First-principles data

With DFT-PBE, we obtain for ordered ZnS$_{0.5}$Se$_{0.5}$ [P3m1] ((0001) biaxial strain, ε = -3%) a volume per atom of 21.0 Å^3/atom. With Vashishta (force field), we obtain for SiO2 [C2/c] a volume per atom of 14.3 Å^3/atom. Measurements on it find a volume of 17.22 Å³/atom (diffraction). With SCAN, we obtain for ScAgSTe [Pmm2] a volume per atom of 23.3 Å^3/atom. Calculations on Br1 Mg1 N1 Zn1 [R3m] (at a pressure of 1 GPa) with DFT (LDA) yield a volume per atom of 14.3 Å^3/atom. Calculations on Cu1 Hf5 Sn3 [P6$_3$/mcm] (at a pressure of 8 GPa) with DFT-PBEsol yield a volume per atom of 18.8 Å^3/atom. With DFT (r2SCAN), we obtain for Mo1 Nb1 O8 V1 [Cm] (+1% [001] uniaxial strain) a volume per atom of 13.5 Å^3/atom. With rSCAN, we obtain for Ti [Fm-3m] a volume per atom of 17.1 Å^3/atom. In experiments on Ti (P63/mmc), the volume is 17.66 Å³/atom (diffraction). With DFT-PBEsol, we obtain for Pd1 Pt4 [C2/m] ((001) biaxial strain, ε = +1%) a volume per atom of 15.0 Å^3/atom. With DFT-PBE, we obtain for H1 La1 O1 [Fddd] a volume per atom of 17.6 Å^3/atom. With MACE-MPA-0 (machine-learned potential), we obtain for B2 N1 P1 [P$\bar{4}$m2] (remark: doubtful: it relaxed to a cell whose proportions differ from the given one's by over 8%) a volume per atom of 8.8 Å^3/atom. Calculations on S5 Se1 Sn3 [P3m1] (-3% [0001] uniaxial strain) with PBE+D3(BJ) yield a volume per atom of 22.4 Å^3/atom. Calculations on Lu1 S2 [P4/nmm] with DFT-PBEsol yield a volume per atom of 18.1 Å^3/atom.